Computed values

Sc2AuIn in P4/mmm, at 1 GPa
functional: PET-OMAD-S (machine-learned potential)
mean atomic volume: 20.1 A^3/atom

Fe4AlGa3Ge4 in I4mm
functional: LDA
remark: doubtful: it includes the strain energy of another functional's geometry
ΔE$_{mix}$ vs. P4/nmm FeAlGe and P4/nmm FeGaGe: 0.140 meV per atom

As1 Ba3 Cl3 in Pm-3m
functional: LDA
formation enthalpy: -2.16 eV/atom

Ca2 Hg1 Rh2 in Immm
functional: GGA-PBEsol
θ$_{D}$ from elastic constants: 241.9 K

As1 Ir1 Te1 in Pmn2$_{1}$
functional: LAK
remark: doubtful: the gap is so narrow that the bands may be inverted
m$_{e}$*: 0.38 m_e

As2 Mg2 Sr1 in I4/mmm
functional: HSE
formation enthalpy: -0.98 eV/atom

zinc monoselenide (ZnSe)
functional: Stillinger-Weber (force field)
mean atomic volume: 22.8 A^3/atom
lab value: volume 22.55 Å³/atom (diffraction)

As4 Be1 Cd1 Sn2 in I-4
functional: PET-OMAD-S (machine-learned potential)
softest optical mode frequency at q = 0 (negative if unstable): 55.82 1/cm

Cd2 Se3 Te1 Zn2 in C2
functional: MACE-MPA-0 (machine-learned potential)
softest optical mode frequency at q = 0 (negative if unstable): 47.59 1/cm

Cu4 Ir1 Ti1 in F-43m
functional: PET-MAD-S 1.6 (machine-learned potential)
VRH shear modulus G: 88.14 GPa
modulus of elasticity (Hill average): 227.9 GPa
elastic modulus C$_{11}$: 313.8 GPa
elastic modulus C$_{12}$: 118.6 GPa
elastic modulus C$_{44}$: 82.35 GPa
Voigt-Reuss-Hill Poisson ratio ν$_{VRH}$: 0.293

Ni2In-type CaH2 in P63/mmc, started as Cmcm
functional: PBEsol+D3
theoretical energy gap: 0.41 eV

Al1 Rh7 in Fm-3m
functional: r²SCAN
softest optical mode frequency at q = 0 (negative if unstable): 120.1 1/cm

Br6 Ti1 V1 in P-31m
functional: PET-OMat-S+D3(BJ) (machine-learned potential)
mean atomic volume: 27.3 A^3/atom

Al2 Ru1 in Fddd, -0.5% (100) biaxial strain
functional: MACE-MPA-0 (machine-learned potential)
mean atomic volume: 13.7 A^3/atom

Be1 S1 Te2 Zn2 in P6$_{3}$mc
functional: SCAN
hole effective mass (harmonic mean over directions): 0.301 m_e

Al2 Hg1 in Fm-3m
functional: PET-OMat-S (machine-learned potential)
formation enthalpy: 0.16 eV/atom

Cl2 Pt1 S2 in C2/m
functional: PET-MAD-S 1.6+D3(BJ) (machine-learned potential)
bulk modulus B$_{0}$: 35 GPa

CdTa2O6 in C2/m
functional: RS-DDH
theoretical energy gap: 6.09 eV

Au1 Ga1 Mg4 in I422
functional: GGA-PBEsol
formation enthalpy: -0.29 eV/atom

ordered LiCl$_{0.5}$Br$_{0.5}$ in P-4m2, 1 GPa
functional: DD-r2SCANH
theoretical E$_{g}$ (direct): 8.505 eV

Cu1 Hf1 Sc4 in P4/mmm
functional: PET-OMat-S (machine-learned potential)
remark: without LO-TO splitting
highest-frequency Γ mode without LO–TO splitting: 194 1/cm

F8 Mg1 Sr1 Zn2 in Cmmm, +2.4% (001) biaxial strain
functional: GGA-PBEsol
strain-induced change in total energy: 6.104 meV per atom
half-trace of the in-plane stress tensor (compression negative): 3.013 GPa

Ag2 S1 Te2 in C2/m
functional: N12
DOS within ~0.2 eV of E$_{F}$: 0.471 states/eV per atom

Cl6 K2 S1 in Fm-3m
functional: HSE
mean atomic volume: 26.6 A^3/atom

hcp indium metal in P6$_{3}$/mmc
functional: PET-MAD-S 1.6 (machine-learned potential)
largest normal-mode wavenumber at the simulation cell's Brillouin-zone center: 113.8 1/cm

Al2 N1 P1 in R3m, -3.6% biaxial (0001) strain at constant perpendicular cell length
functional: LDA
strain-induced change in total energy: 32.32 meV per atom
half-trace of the in-plane stress tensor (compression negative): -9.746 GPa

CaAg in Cmcm
functional: HSE
DOS within ~0.2 eV of E$_{F}$: 0.429 states/eV per atom
mean carrier speed at the Fermi energy: 7.439 10⁵ m/s

tin(IV) oxide (SnO$_{2}$) in P4$_{2}$/nmc
functional: DSH
theoretical energy gap: 3.46 eV
lab value: SnO2 (phase not stated): band gap 3.5 eV (before swift heavy ion irradiation)

Ge1 Pd2 Si1 Ti2 in R3m, -1.2% (0001) biaxial strain
functional: r²SCAN
remark: without LO-TO splitting
highest-frequency Γ mode without LO–TO splitting: 319 1/cm

Cd4 S1 Se2 Te1 in Pm
functional: mBEEF
formation enthalpy: -0.65 eV/atom

ordered Sn$_{0.5}$Ge$_{0.5}$O in P4/nmm
functional: rVV10
mean atomic volume: 16.8 A^3/atom

Al1 Ba1 Mg1 Zn1 in F-43m, 1.5 GPa
functional: LDA
DOS within ~0.2 eV of E$_{F}$: 0.474 states/eV per atom
mean carrier speed at the Fermi energy: 6.670 10⁵ m/s